First-principles data

Task: estimate the DFT-PBE result for NaYbSe2 [R-3m] (-3% uniaxial strain along [1-100]).
Answer: min. optical phonon freq. at Γ (imag. as negative) 101.9 cm⁻¹

Measurements on Si0.75Ge0.25 (diamond-type random alloy, Fd-3m) find a highest zone-centre phonon of 502 cm⁻¹ (film, 300 K, Raman scattering).
Q: What does GFN1-xTB (tight binding) give for GeSi$_{3}$ [P$\bar{4}$m2] (+1.2% biaxial strain in the (100) plane) (remark: without LO-TO splitting)?
A: The highest-frequency Γ mode without LO–TO splitting is 428 cm⁻¹.

Task: estimate the DFT-PBEsol result for Li$_{2}$NbO$_{6}$Ta [R3] (+1.2% uniaxial strain along [11-20]).
Answer: m$_{h}$* (harmonic average over directions) 2.071 m_e, ΔE vs. the undeformed cell 0.729 meV atom⁻¹ and uniaxial stress σ (positive in tension) 2.240 GPa

Task: estimate the PBE+D3(BJ) result for Bi$_{3}$SbTe$_{6}$ [R3m].
Answer: a 4.359 Å, unit cell dimension c 60.30 Å, theoretical density 7.603 g/cm³ and mean distance to the closest neighbouring atom 3.084 Å

Q: What does DFT-PBE give for Bi$_{2}$Ca$_{2}$Zn [Ibam]?
A: The formation energy per atom is -0.64 eV/atom.

Task: estimate the DFT-PBE result for AgScSe2 [I41/amd] (+2% uniaxial strain along [110], other dimensions held).
Answer: calculated min. direct gap 1.061 eV

Task: estimate the DFT-PBE result for B2 HfRu [Pm$\bar{3}$m].
Answer: D(E) averaged from about 0.2 eV below to about 0.2 eV above E$_{F}$ 0.227 states/eV per atom, ⟨v$_{F}$⟩ 7.357 10⁵ m/s, Voigt–Reuss–Hill shear modulus 96.18 GPa, VRH Young's modulus 249.0 GPa, C$_{11}$ 376.0 GPa and C$_{12}$ 114.5 GPa

Experimentally, Al2O3 (R-3c) at ambient pressure has a band gap of 9.6 eV (XPS valence edge plus core-level electron energy loss onset).
Task: estimate the HSE06@PBE result for α-Al2O3 [R-3c] (at 15 GPa).
Answer: calculated VBM–CBM gap 8.67 eV

Q: What does DFT-PBE give for AsCa$_{2}$K$_{2}$Sb [P4mm]?
A: The average electron effective mass is 0.23 m_e.

Q: What does DFT-PBEsol give for Ca$_{2}$O$_{6}$SnZr [P4/mmm]?
A: The cell volume per atom is 13.4 Å³ per atom.

Q: What does DFT-PBEsol give for CoMnNi [P3m1] (on the lattice of CoPtNi)?
A: The ⟨v$_{F}$⟩ is 1.810 10⁵ m/s, the direction-averaged ω$_{p}$ is 4.588 eV, the intraband plasma frequency ω$_{p}$ (E ∥ ab) is 4.733 eV, the ω$_{p}$ ∥ c is 4.284 eV, the orientationally averaged ρλ figure of merit is 8.484 10⁻¹⁶ Ω m² and the in-plane ρλ product is 7.482 10⁻¹⁶ Ω m².

Q: What does MACE-MPA-0 (machine-learned potential) give for Pd$_{3}$Pt$_{3}$Sb$_{2}$ [I$\bar{4}$m2]?
A: The bulk modulus is 169 GPa.